Computed values

- orthorhombic CoTe₂: rev-vdW-DF2 lattice parameter a 5.327 Å, lattice parameter b 6.273 Å, lattice parameter c 3.892 Å, density ρ 8.022 g/cm^3, mean distance to the closest neighbouring atom 2.568 Å, shortest interatomic distance involving Co 2.568 Å; vs experimental value: a = 5.318, b = 6.319, c = 3.886 Å (single crystal, 293 K, single-crystal X-ray diffraction, on the paper's own axes), density = 8 g/cm³ (marcasite, from X-ray cell)
- B20 MnSi: PBEsol lattice parameter a 4.471 Å, density ρ 6.170 g/cm^3, mean distance to the closest neighbouring atom 2.260 Å; vs experimental value: a = 4.548 Å (B20 (FeSi type)), density = 5.9 g/cm³ (given as specific gravity)
- Cs₃LuCl₃Br₃ (R3m, No. 160): PBEsol lattice parameter a 8.262 Å, lattice parameter c 21.09 Å, density ρ 3.675 g/cm^3, mean distance to the closest neighbouring atom 2.879 Å, shortest Br nearest-neighbour distance 2.726 Å, longest Br bond length in the first coordination shell 2.726 Å
- cubic SrRuO3 (Pm-3m), at 5 GPa: PBEsol lattice parameter a 3.876 Å, density ρ 6.748 g/cm^3, mean distance to the closest neighbouring atom 2.099 Å, shortest O nearest-neighbour distance 1.938 Å, longest O bond length in the first coordination shell 1.938 Å, ΔV/V -2.646 %; vs experimental value: SrRuO3 (orthorhombic perovskite, Pnma) at ambient pressure: density = 6518 kg/m³
- RhCu₃ (Cmmm, No. 65), (001) plane strained biaxially by +1.5%: PBEsol lattice parameter a 5.285 Å, lattice parameter b 7.247 Å, lattice parameter c 2.556 Å, density ρ 9.955 g/cm^3, mean distance to the closest neighbouring atom 2.556 Å, shortest Rh nearest-neighbour distance 2.556 Å
- CdHfSi₂O₇ (C2, No. 5), (100) plane strained biaxially by -2.4%: PBEsol lattice parameter a 6.918 Å, lattice parameter b 8.358 Å, lattice parameter c 4.621 Å, density ρ 5.822 g/cm^3, mean distance to the closest neighbouring atom 1.714 Å, shortest Cd nearest-neighbour distance 2.199 Å
- NbZrCrN₃ (I4mm, No. 107), (001) plane strained biaxially by +0.5%: PBE lattice parameter a 3.158 Å, lattice parameter c 13.15 Å, density ρ 7.044 g/cm^3, mean distance to the closest neighbouring atom 2.089 Å, shortest Zr nearest-neighbour distance 2.118 Å, longest Zr bond length in the first coordination shell 2.317 Å
- Cu3Au-type HfRh₃: r2SCAN lattice parameter a 3.913 Å, density ρ 13.51 g/cm^3, mean distance to the closest neighbouring atom 2.767 Å; vs experimental value: a = 3.912 Å (experimental value quoted from earlier work)
- ordered In₀.₅Ga₀.₅P₀.₅As₀.₅ (R3m, No. 160), (0001) plane strained biaxially by +2.4%: LDA lattice parameter a 4.131 Å, lattice parameter c 19.71 Å, density ρ 4.967 g/cm^3, mean distance to the closest neighbouring atom 2.463 Å, shortest In nearest-neighbour distance 2.529 Å, longest In bond length in the first coordination shell 2.569 Å
- Pd₃P₂S₈ (P-3m1, No. 164), (0001) plane strained biaxially by -0.5%: PBE+D3(BJ) lattice parameter a 6.756 Å, lattice parameter c 7.285 Å, density ρ 3.678 g/cm^3, mean distance to the closest neighbouring atom 2.111 Å, shortest P nearest-neighbour distance 1.915 Å, longest P bond length in the first coordination shell 2.125 Å; vs experimental value: unstrained Pd3P2S8 (P-3m1): a = 6.836, c = 7.239 Å (diffraction)
- TiTaW2N4 (P3m1), at 3 GPa: PBE lattice parameter a 3.059 Å, lattice parameter c 12.01 Å, density ρ 11.13 g/cm^3, mean distance to the closest neighbouring atom 1.955 Å, shortest Ta nearest-neighbour distance 1.988 Å, longest Ta bond length in the first coordination shell 2.104 Å
- Nb4Zn3Al6Si3 (Pmm2), -1% biaxial strain in the (010) plane: PBEsol lattice parameter a 3.666 Å, lattice parameter b 7.514 Å, lattice parameter c 8.599 Å, density ρ 5.705 g/cm^3, mean distance to the closest neighbouring atom 2.618 Å, shortest Zn nearest-neighbour distance 2.624 Å
- TiTaAl₆ (Cmmm, No. 65), (001) plane strained biaxially by -3%: LDA lattice parameter a 5.194 Å, lattice parameter b 8.233 Å, lattice parameter c 5.402 Å, density ρ 5.617 g/cm^3, mean distance to the closest neighbouring atom 2.597 Å, shortest Ta nearest-neighbour distance 2.597 Å
- defect chalcopyrite ZnGa2Se4 (I-4), +1% biaxial strain in the (001) plane: PBE lattice parameter a 5.686 Å, lattice parameter c 10.97 Å, density ρ 4.878 g/cm^3, mean distance to the closest neighbouring atom 2.464 Å, shortest Zn nearest-neighbour distance 2.506 Å, longest Zn bond length in the first coordination shell 2.506 Å; vs experimental value: unstrained ZnGa2Se4 (defect chalcopyrite, I-4): density = 5.21 g/cm³ (structure assignment uncertain); unstrained ZnGa2Se4 (thiogallate, I-4): a = 5.496, c = 10.99 Å
- Lu₂CoO₄ (Pnma, No. 62): PBE+U lattice parameter a 10.45 Å, lattice parameter b 3.430 Å, lattice parameter c 10.84 Å
- MgBi₂TiO₆ (R3, No. 146), (0001) plane strained biaxially by -0.8%: LDA lattice parameter a 5.479 Å, lattice parameter c 13.73 Å, density ρ 8.183 g/cm^3, mean distance to the closest neighbouring atom 2.014 Å, shortest O nearest-neighbour distance 1.877 Å, longest O bond length in the first coordination shell 2.367 Å
- NbZrCN (R3m, No. 160), under 2.5 GPa: PBE lattice parameter a 3.202 Å, lattice parameter c 15.77 Å, density ρ 7.477 g/cm^3, mean distance to the closest neighbouring atom 2.245 Å, shortest N nearest-neighbour distance 2.270 Å, longest N bond length in the first coordination shell 2.310 Å
- paraelectric LiNbO₃ (R-3c, No. 167), (0001) plane strained biaxially by -1.5%: PBEsol lattice parameter a 5.102 Å, lattice parameter c 13.80 Å, density ρ 4.736 g/cm^3, mean distance to the closest neighbouring atom 1.928 Å, shortest Li nearest-neighbour distance 1.916 Å, longest Li bond length in the first coordination shell 1.916 Å; vs experimental value: unstrained LiNbO3 (R-3c): a = 5.138, c = 13.499 Å (diffraction); unstrained LiNbO3 (trigonal, R3c): density = 4.64 g/cm³ (X-ray density)
- ordered Mg₀.₆Zn₀.₄O (C2/m, No. 12): PBEsol lattice parameter a 9.941 Å, lattice parameter b 2.998 Å, lattice parameter c 7.328 Å, density ρ 4.957 g/cm^3, mean distance to the closest neighbouring atom 2.106 Å, interaxial angle β in the conventional cell 119.5 deg
- cubic BaTiO₃ (Pm-3m, No. 221), uniaxial [111] strain of +1.5%: PBEsol lattice parameter a 3.984 Å, density ρ 6.123 g/cm^3, mean distance to the closest neighbouring atom 2.154 Å, shortest O nearest-neighbour distance 1.992 Å, longest O bond length in the first coordination shell 1.992 Å, mean transverse strain ε_trans -0.311 %; vs experimental value: unstrained BaTiO3 (cubic perovskite, Pm-3m): a = 4.009 Å (above 125 C); unstrained BaTiO3 (cubic, Pm-3m): density = 6.017 g/cm³ (above 393 K)
- orthorhombic SiP₂ (Pbam, No. 55): r2SCAN+D3(BJ) lattice parameter a 9.841 Å, lattice parameter b 14.40 Å, lattice parameter c 3.433 Å, density ρ 2.458 g/cm^3, mean distance to the closest neighbouring atom 2.241 Å, shortest P nearest-neighbour distance 2.233 Å; vs experimental value: a = 10.08, b = 13.98, c = 3.436 Å (on the paper's own axes)
- HfMoN₂ (P-6, No. 174): r2SCAN lattice parameter a 5.233 Å, lattice parameter c 5.820 Å, density ρ 10.92 g/cm^3, mean distance to the closest neighbouring atom 2.087 Å
- NbV₂Si₆ (C222, No. 21), under 4 GPa: PBEsol lattice parameter a 4.614 Å, lattice parameter b 7.927 Å, lattice parameter c 6.374 Å, density ρ 5.175 g/cm^3, mean distance to the closest neighbouring atom 2.477 Å, shortest V nearest-neighbour distance 2.475 Å
- Cd₄CuGaO₆ (P2/m, No. 10), under 3 GPa: PBEsol lattice parameter a 5.524 Å, lattice parameter b 3.227 Å, lattice parameter c 7.918 Å, density ρ 7.995 g/cm^3, mean distance to the closest neighbouring atom 2.148 Å, shortest Ga nearest-neighbour distance 1.929 Å